Calculated properties

Within MACE-MPA-0 (machine-learned potential), intermetallic Ta5Nb6Pd [Immm, no. 71] is found to have an energy of formation of -0.06 eV/atom.
Mg2Zn6SeS3Te4 [Fmm2] was studied in HSE06 hybrid DFT, where its energy of formation equals -0.84 eV/atom.
Zr4Sn2CN [P-3m1, no. 164] was studied in r2SCAN meta-GGA, where its energy of formation equals -1.07 eV/atom.
Pb5SSe2Te2 [Immm] was studied in r2SCAN meta-GGA, where its energy of formation equals -0.58 eV/atom.
Within r2SCAN meta-GGA, Zr2ScFe2Cu [I4mm] is found to have an energy of formation of -0.04 eV/atom.
CuIn3 [P21/m] was studied in r2SCAN meta-GGA, where its energy of formation equals 0.02 eV/atom.
Within DFT (PBEsol), CoMg4 [Pm-3m] is found to have an energy of formation of 0.33 eV/atom.
Within DFT-LDA, intermetallic La4RuCu3 [Pmm2, no. 25] (remark: doubtful: it includes the strain energy of another functional's geometry) is found to have an energy of formation of -0.10 eV/atom.
Within rev-vdW-DF2, a 2D form of InSbGeTe4 [R3m, no. 160] (1-layer) is found to have an energy of formation of -0.11 eV/atom.
intermetallic Ca2AlGa7 [C222, no. 21] was studied in PET-MAD-S 1.6 (machine-learned potential), where its energy of formation equals -0.42 eV/atom.
Within r2SCAN meta-GGA, PtCu3 [R-3m] is found to have an energy of formation of -0.06 eV/atom. As measured, PtCu3 (Pm-3m) has a formation enthalpy of -43.2 kJ/mol.
intermetallic Ti2MnFe [Fm-3m, no. 225] was studied in PET-OMat-S (machine-learned potential), where its energy of formation equals -0.37 eV/atom.
Within DFT (PBEsol), SrPtWO6 (strontium platinum tungsten oxide) [P312, no. 149] is found to have an energy of formation of -1.91 eV/atom.
intermetallic BaAu2GaAl [I-4m2, no. 119] was studied in HSE06 hybrid DFT (remark: doubtful: it includes the strain energy of another functional's geometry), where its energy of formation equals -0.58 eV/atom.
intermetallic PtCu2Al [F-43m, no. 216] was studied in r2SCAN meta-GGA, where its energy of formation equals -0.49 eV/atom.
Y6As2P3Bi [C2, no. 5] was studied in PET-OMAD-S (machine-learned potential), where its energy of formation equals -1.50 eV/atom.